First-principles data

Crystal  Space group  System  Functional  Remark  Result  measured
dysprosium trichloride  #12  -  r2SCAN+rVV10  -  volume 30 Å^3/atom  DyCl3 (Cmcm): volume = 23.97 Å³/atom (diffraction)
GaBaGe  #194  -  DFT (r2SCAN)  -  shear modulus G 37 GPa; elastic modulus (E) 87 GPa  -
BiY₃S₆  #11  -  hybrid DFT (HSE06)  -  calculated band gap 2.6 eV  -
CoMo₃B₃  #63  -  DFT (r2SCAN)  -  shear modulus G 208 GPa; elastic modulus (E) 516 GPa  -
MoCaN₃  #12  -  DFT (r2SCAN)  -  vertical energy gap from the conduction band edge to the next band up 0.90 eV; minimum splitting between the top two valence bands near the VBM 0.28 eV; smallest principal effective mass of holes 1.23 m0; largest principal effective mass of holes 24.22 m0; splitting between the spin-up and spin-down valence band maxima 0.00 eV; splitting between the top two valence bands at the VBM 0.68 eV  -
Sn₄Mg₇  #71  -  r2SCAN+rVV10  -  magnetization M 0.0 μB/atom  -
Dy2Fe14Al3  R3m  double counting: fixed, bands: r2scan, kelvin: 600, wavelength: 5000  r2SCAN+DMFT at 600 K with a fixed double counting, paramagnetic, from the conductivity under 0.5 eV  -  ħω_p (DMFT, σ(ω) integrated from 0 to 0.5 eV) 4.07 eV  -
CaCu2Si  Pnma  -  DFT (r2SCAN)  -  magnetization M 0.0 μB/atom  -
Zn2BeO3  Cmc21  (310) surface  r2SCAN+rVV10  -  surface energy per unit area 1.4 J/m^2  -
HfAsTe  Immm  -  hybrid DFT (HSE06)  without scattering by electrons; metallic, and in good metals electrons carry most of the heat; the lattice part leaves out scattering by electrons, so may be too high  phonon thermal conductivity along a at 300 K from the BTE with HSE06 force constants 15.26 W m⁻¹ K⁻¹; κ_L along b at 300 K (BTE, HSE06) 16.27 W m⁻¹ K⁻¹; phonon thermal conductivity along c at 300 K from Boltzmann transport calculations with the HSE06 hybrid functional 11.27 W m⁻¹ K⁻¹; average lattice thermal conductivity without isotope scattering at 300 K from the Boltzmann transport equation using HSE06 15.09 W m⁻¹ K⁻¹; largest principal value of the lattice thermal conductivity tensor at 300 K (HSE06, phonon BTE) 16.27 W m⁻¹ K⁻¹  -
bismuth orthoarsenate(001)  #88  -  DFT (r2SCAN)  -  surface energy per unit area 0.6 J/m^2  -
In₅As₃Se₃  #25  -  a photodiode's simulation (drift-diffusion, with HSE06's gap and AMSET on r2SCAN's bands)  -  photodiode 3 dB bandwidth 15.72 GHz; bandwidth × quantum efficiency 15.72 GHz; saturation current density J_sat 1116.5 A/cm²; quantum efficiency at a wavelength of 670 nm 100 %  -
rock-salt gallium monotelluride  -  -  r2SCAN+rVV10  -  bulk modulus B 57 GPa  GaTe (C2/m): bulk modulus = 36.1 GPa (high-pressure diffraction)
W₃Ba₂O₁₀  #12  -  Boltzmann equation in r2SCAN+rVV10  -  Wigner coherence term as a fraction of the total lattice thermal conductivity at 300 K (r2SCAN, Boltzmann transport) 18.01 %; mean ratio of phonon line width to phonon frequency at 300 K (DFT-BTE, r2SCAN) 2.50 %  -
MgZn2BeO4  I-42m  -  Boltzmann equation in r2SCAN  -  Wigner coherence term as a fraction of the total lattice thermal conductivity at 300 K (r2SCAN, Boltzmann transport) 1.00 %; κ_ph anisotropy ratio (max/min, 300 K, r2SCAN-BTE) 1.15; smallest principal value of the lattice thermal conductivity tensor at 300 K from the Boltzmann transport equation with r²SCAN 26.19 W m⁻¹ K⁻¹; mean ratio of phonon line width to phonon frequency at 300 K (DFT-BTE, r2SCAN) 0.70 %; lattice thermal conductivity (κ_xx + κ_yy + κ_zz)/3 at 300 K in r2SCAN 28.8 W m⁻¹ K⁻¹  -
VCaO₂  #166  -  r2SCAN+U with independent particles and r2SCAN+U's gap  -  electronic contribution to the relative permittivity at the independent-particle level 4.91; absorption coefficient at 589 nm 0.00 per μm; theoretical maximum solar cell efficiency for a film 30 nm thick 2.57 %  -
KPb4S5  C2/m  (201) surface  r2SCAN+rVV10  -  surface energy per unit area 0.4 J/m^2  -
Sn₄Pd₂Ni  #12  -  DFT (r2SCAN)  -  bulk modulus B 103 GPa  -
ThW2O8  C2/c  -  DFT (r2SCAN)  -  E_f -2.8 eV/atom  ThW2O8 (phase not stated): formation enthalpy = -710.8 kcal/mol
SnCdLi₂S₄  #31  -  DFT (r2SCAN)  -  E_f -1.0 eV/atom  -
V4Ga2N  I41/amd  -  DFT (r2SCAN)  -  magnetization M 0.3 μB/atom  -
Pb5Bi2Te8  P-3m1  -  r2SCANh  -  calculated minimum vertical gap between the valence and conduction bands 1.18 eV; calculated density 7.78 g/cm3; formation energy with respect to competing phases 5 meV atom⁻¹  -
Ag₂GeTe₃(100)  #36  -  r2SCAN+rVV10  -  valence band maximum below the vacuum level 5.1 eV  -
Cu3PSe4  I-42m  temperature: 300  hybrid DFT (HSE06)  -  largest principal value of the lattice thermal conductivity tensor at 300 K (HSE06, phonon BTE) 2.56 W m⁻¹ K⁻¹; average lattice thermal conductivity without isotope scattering at 300 K from the Boltzmann transport equation using HSE06 2.42 W m⁻¹ K⁻¹; Γ_4ph/Γ_total of heat-carrying modes (300 K, BTE, HSE06) 16.0 %; phonon mean-free-path at a normalised accumulated thermal conductivity of 0.5 at 300 K (Peierls–Boltzmann equation, HSE06) 76.8 nm; phonon thermal conductivity along a at 300 K from the BTE with HSE06 force constants 2.34 W m⁻¹ K⁻¹; κ_L along b at 300 K (BTE, HSE06) 2.34 W m⁻¹ K⁻¹  -
Ge5Se6  R-3m  -  r2SCAN+D4  -  magnetization M 0.0 μB/atom  -
ThAlSbO₆  #149  -  strained cells' stresses (r2SCAN)  -  longitudinal (P-wave) modulus fed into AMSET 291 GPa  -
Zn₄B₆O₁₃  #217  -  hybrid DFT (HSE06)  -  calculated minimum vertical gap between the valence and conduction bands 5.70 eV  band gap = 5.71 eV (UV cutoff edge in transmission)
MoSr₃N₄  #15  -  DFT (r2SCAN)  -  high-frequency dielectric constant 4.83; lowest optical phonon frequency ω_opt(Γ) 62 cm-1; top of the phonon spectrum at Γ with the LO–TO correction applied 871 cm-1  -
GaCd₂CuTe₄  #121  -  a fit to the RPA's screening (on r2SCAN's bands)  -  inverse screening radius 1.15 Å⁻¹  -
Sr2Ca2As2O  I4/mmm  -  DFT (r2SCAN)  -  magnetization M 0.0 μB/atom  -
CuCsSe₂  #14  temperature: 300  Boltzmann equation in r2SCAN  -  mean relative phonon linewidth at 300 K (r2SCAN) 5.0 %  -
CdSiP2  I-42d  -  DFT (r2SCAN)  -  LTC in the direction of easiest heat flow at 300 K from the phonon Boltzmann equation at the r2SCAN level 13.22 W m⁻¹ K⁻¹  -